Calculated properties

Calculations on ilmenite-type NaNbO3 in R-3 with PBEsol yield a density of 4.269 g cm⁻³, an average nearest-neighbour interatomic distance of 1.976 angstrom, a unit-cell edge length a of 5.320 angstrom, a unit cell dimension c of 15.60 angstrom and a shortest distance between niobium and a neighbouring atom of 1.881 angstrom. When it is measured, a = 5.335, c = 15.611 Å (powder, Powder X-ray Rietveld refinement). When NaNbO3 (Pbcm) is measured, the density is 4.57 g/cm³ (theoretical (X-ray) density).
Calculations on Föppl-structure LiO with LDA yield a CBM effective mass of 0.92 mₑ.
With PBEsol, we obtain for Ge₂N₂O in Cmc2₁, no. 36 (ε_biax = -3.6% in the (100) plane, all other strains zero) an average nearest-neighbour interatomic distance of 1.797 angstrom, a shortest bond length from O to its first coordination sphere of 1.778 angstrom and a first-shell O bond distance (max.) of 1.778 angstrom.
With PBEsol, we obtain for AlScFe₂O₆ in R3, no. 146 a density of 4.688 g cm⁻³, an average nearest-neighbour interatomic distance of 1.925 angstrom, a unit-cell edge length a of 5.014 angstrom, a unit cell dimension c of 13.65 angstrom and a mean distance d_avg of the 6 nearest atoms from the Sc site of 2.103 angstrom.
Calculations on NiTaP₂ in Pnma, no. 62 with PBE yield a unit-cell edge length a of 5.427 angstrom, a lattice parameter b of 3.344 angstrom and a unit cell dimension c of 12.16 angstrom.
Calculations on In₃Ga₂AlN₆ in P3m1, no. 156 with WC (remark: doubtful: it includes the strain energy of another functional's geometry) yield a ΔH_f of -0.49 eV per atom.
Calculations on MgSnCSe in R3m, no. 160 with MACE-MPA-0 (machine-learned potential) yield an elastic stiffness coefficient c44 of 4.76 GPa, a Poisson's ratio (Voigt–Reuss–Hill average) of 0.360, a speed of sound (longitudinal, polycrystalline) of 4.152 km/s, a speed of sound (shear waves, polycrystal) of 1.944 km/s and a θ_D^el of 232.4 K.
With SCAN, we obtain for VNbO₄ in Pbcn, no. 60 (remark: doubtful: it includes the strain energy of another functional's geometry) a ΔH_f of -2.89 eV per atom.
Calculations on Ti₃Co₃Ge₂Si in P6̄2m, no. 189 with PBEsol yield a unit-cell edge length a of 6.078 angstrom, a unit cell dimension c of 3.658 angstrom, a density of 7.006 g cm⁻³, an average nearest-neighbour interatomic distance of 2.420 angstrom, a shortest bond length from Ti to its first coordination sphere of 2.575 angstrom and a first-shell Ti bond distance (max.) of 3.140 angstrom.
With RPBE, we obtain for PtAuIn2Ge2 in R-3m (on the lattice of PtAuHg2Ge2) a near-Fermi-level density of states (DOS, window half-width ≈ 0.2 eV) of 0.392 states/eV per atom.
Calculations on Ge2OF2 in C2/m (-1% biaxial strain in the (001) plane) with r²SCAN+rVV10 (remark: doubtful: two programs disagree under rev-vdW-DF2) yield a lattice parameter b of 7.594 angstrom, an average nearest-neighbour interatomic distance of 1.914 angstrom and a first-shell Ge bond distance (max.) of 1.929 angstrom.
With PBE, we obtain for CaTi₂Pb₂ in P4/nmm, no. 129 a near-Fermi-level density of states (DOS, window half-width ≈ 0.2 eV) of 1.642 states/eV per atom.
With PBEsol, we obtain for RuCo3Cu2 in Pmmm a magnetic moment per atom of 0.91 μB per atom.
With RPBE, we obtain for ZrTi₇N₄ in Amm2, no. 38 a ΔH_f of -1.31 eV per atom.
Calculations on TiSiC2 in P3m1 with PBE yield a hole eff. mass (directional harmonic avg.) of 0.342 mₑ.
With PET-MAD-S 1.6 (machine-learned potential), we obtain for a sheet of SnSSe (on the lattice of WSSe) a lowest optical-branch frequency at the BZ center (negative for an imaginary mode) of 62.53 cm⁻¹.
Calculations on a sheet of PtTe2 with PBE (remark: without LO-TO splitting) yield a highest-frequency Γ mode without LO–TO splitting of 176 cm⁻¹.
With PET-OMat-S (machine-learned potential), we obtain for stishovite (SiO₂) in P4₂/mnm, no. 136 (under 5 GPa) a lowest optical-branch frequency at the BZ center (negative for an imaginary mode) of 179.7 cm⁻¹.
Calculations on Li2VNbO6 in R-3 with SevenNet-0 (machine-learned potential) yield a lowest optical-branch frequency at the BZ center (negative for an imaginary mode) of -218.9 cm⁻¹.
Calculations on InSbSe₃ in R3m, no. 160 (ε_biax = -0.75% in the (0001) plane) with r²SCAN+D3(BJ) yield a strain component in the direction normal to (0001) of 0.721 %.
With PBE, we obtain for La2NCl3 in Ibam (-0.5% biaxial strain in the (001) plane) a strain energy per atom of 0.354 meV per atom and a direction-averaged in-plane stress σ_ip (positive for tension) of -0.447 GPa.
Calculations on TaVSe₅ in I4mm, no. 107 (under 3 GPa) with LDA yield a mean atomic volume of 33.1 Å³/atom.
With r²SCAN+rVV10, we obtain for TlI in Cmcm, no. 63 a density of 7.143 g cm⁻³, an average nearest-neighbour interatomic distance of 3.326 angstrom, a unit-cell edge length a of 4.604 angstrom, a lattice parameter b of 12.88 angstrom, a unit cell dimension c of 5.197 angstrom and a shortest distance between thallium and a neighbouring atom of 3.326 angstrom. Experimentally, it has a density of 7.1 g/cm³ (yellow rhombic) and a = 4.582, b = 12.92, c = 5.251 Å (diffraction, on the paper's own axes).
Calculations on WMoSeTe3 in P3m1 (-2.25% biaxial strain in the (0001) plane, other dimensions held) with rev-vdW-DF2 yield a lowest optical-branch frequency at the BZ center (negative for an imaginary mode) of 27.69 cm⁻¹.